First-principles data

crystal	symmetry	case	method	remark	result	lab value
Sc4Zr2Pd5Pt	C2/m	-	DFT-r2SCAN	-	density ρ 8.037 g/cm3; nearest-neighbor distance averaged over all atoms 2.740 angstrom; lattice parameter a 5.556 angstrom; b 15.06 angstrom; unit-cell parameter c 5.556 angstrom; ∠(a, c) of the conventional cell 104.4 °	-
trigonal V3WN4	P3m1	-	MS0	-	formation energy -0.60 eV per atom	-
Sc2FeRuIn2	Amm2	-	DFT-r2SCAN	doubtful: the gap is so narrow that the bands may be inverted	electron band mass 6.79 m_e	-
rhombohedral Al4BAs5	R3m	-	MGGAC	-	hole effective mass (harmonic mean over directions) 0.299 m_e	-
InGaAl2N4	P-42m	-	DFT-r2SCAN	-	electron band mass 0.22 m_e	-
tetragonal AlWTi	I4mm	-	SevenNet-l3i5 (machine-learned potential)	doubtful: it relaxed to a cell whose proportions differ from the given one's by over 8%	formation energy -0.21 eV per atom	-
tetragonal MnCuAs	P4/nmm	-3% biaxial strain in the (001) plane	DFT-r2SCAN	not the ground state; doubtful: it relaxed to a cell whose proportions differ from the given one's by over 8%	lowest q = 0 optical phonon frequency ν_opt (minus sign if imaginary) 65.78 cm-1	-
cubic GaNiTa	F-43m	-	DFT-PBEsol	-	G_H 97.76 GPa; E_VRH 249.1 GPa; elastic stiffness coefficient c11 304.1 GPa; elastic stiffness coefficient c12 123.3 GPa; elastic stiffness coefficient c44 103.0 GPa	-
orthorhombic GaZn2Rh6Hf3	Immm	at 15 GPa	DFT-r2SCAN	-	near-Fermi-level density of states (DOS, window half-width ≈ 0.4 eV) 0.394 states/eV per atom	-
Na2Ga2OSe3	C2	-	DFT-HSE06	-	⟨d_NN⟩ (O site, 2-fold coordination) 1.861 angstrom	-
tetragonal Ga2Pd2Lu	I4/mmm	on the lattice of LuPd2Si2	DFT-HSE06	-	near-Fermi-level density of states (DOS, window half-width ≈ 0.2 eV) 0.437 states/eV per atom	-
B20-type MnGe	-	at 10 GPa	CHGNet 0.3.0 (machine-learned potential)	without LO-TO splitting	highest-frequency Γ mode without LO–TO splitting 237 cm-1	-
monoclinic Pb3Sn3S2Se4	C2	-1% biaxial strain in the (010) plane	DFT-HSE06	-	calculated energy band gap 0.25 eV	-
rhombohedral Tl4CdP4S	R3m	-	TASK	-	calculated energy band gap 0.00 eV	-
tetragonal AgPtNaGe2	I-4m2	-	DFT-PBEsol	-	near-Fermi-level density of states (DOS, window half-width ≈ 0.2 eV) 0.395 states/eV per atom; G_H 15.82 GPa; E_VRH 44.36 GPa; elastic stiffness coefficient c11 111.0 GPa; elastic stiffness coefficient c12 34.67 GPa; elastic stiffness coefficient c13 73.09 GPa	-
GaVO4	I41/a	-	DFT-r2SCAN	-	nearest-neighbor distance averaged over all atoms 1.742 angstrom; lattice parameter a 4.383 angstrom; ⟨d_NN⟩ (Ga site, 8-fold coordination) 2.480 angstrom	-
monoclinic Hf2La2O7	C2/m	-	AM05	-	mean atomic volume 17.9 A^3/atom	-
tetragonal ZnMnSi	P4/nmm	-	HISS	not the ground state	net magnetization 1.27 μB per atom	-
monoclinic SeOF2	P2_1/m	-	HSE06+D3	-	unit-cell parameter c 4.509 angstrom; density ρ 3.227 g/cm3; nearest-neighbor distance averaged over all atoms 1.667 angstrom; ∠(a, c) of the conventional cell 107.8 °; shortest center-to-vertex distance in the F coordination polyhedron 1.755 angstrom; maximum distance from F to its first-shell neighbors 1.755 angstrom	-
triclinic InBrCl2	P1	-	r²SCAN+D4	-	mean atomic volume 28.6 A^3/atom	-
monoclinic Ga2InAl2As5	Cm	-1.2% biaxial strain in the (010) plane	DFT-r2SCAN	-	lowest q = 0 optical phonon frequency ν_opt (minus sign if imaginary) 56.58 cm-1	-
rhombohedral Zr3TeSe2	R32	-	DFT-HSE06	-	polycrystalline transverse sound velocity 3.165 km s⁻¹; Debye temperature derived from elastic moduli 378.1 K	-
tetragonal ZnIr2Y3	P4/mmm	-	DFT-PBEsol	without LO-TO splitting	highest-frequency Γ mode without LO–TO splitting 207 cm-1	-
monoclinic PtSr2I	P2_1/m	-	DFT-HSE06	-	near-Fermi-level density of states (DOS, window half-width ≈ 0.4 eV) 0.320 states/eV per atom	-
hexagonal La2O3	-	+3% uniaxial strain along [11-20]	DFT-r2SCAN	-	lattice parameter a 3.916 angstrom; unit-cell parameter c 6.088 angstrom; density ρ 6.544 g/cm3; nearest-neighbor distance averaged over all atoms 2.424 angstrom; shortest center-to-vertex distance in the La coordination polyhedron 2.376 angstrom; maximum distance from La to its first-shell neighbors 2.794 angstrom	unstrained La2O3 (D5_2 type, P-3m1): a = 3.94, c = 6.14 Å; unstrained La2O3 (P-3m1): density 6500 kg/m³
trigonal TiV2SiC4	P3m1	+2.25% uniaxial strain along [0001]	DFT-r2SCAN	-	lowest q = 0 optical phonon frequency ν_opt (minus sign if imaginary) 98.96 cm-1	-
cubic InAgC4N4	P-43m	-	vdW-DF3-opt2	-	bulk modulus B 30 GPa	-
hcp Co	P63/mmc	-1% uniaxial strain along [1-100]	DFT-r2SCAN	-	net magnetization 1.73 μB per atom	unstrained Co (P63/mmc): saturation moment per atom 1.71 μB
orthorhombic In2Te	Cmcm	-	DFT-r2SCAN	-	near-Fermi-level density of states (DOS, window half-width ≈ 0.2 eV) 0.352 states/eV per atom	-
rhombohedral Al2InSc2N5	R-3m	-	DFT-r2SCAN	without LO-TO splitting	highest-frequency Γ mode without LO–TO splitting 734 cm-1	-
orthorhombic PtSbSe	Pmn2_1	-	PET-MAD-S 1.6 (machine-learned potential)	-	bulk modulus B 93 GPa	-
tetragonal RbCl2	I4/mmm	-	rev-vdW-DF2	-	mean atomic volume 34.0 A^3/atom	-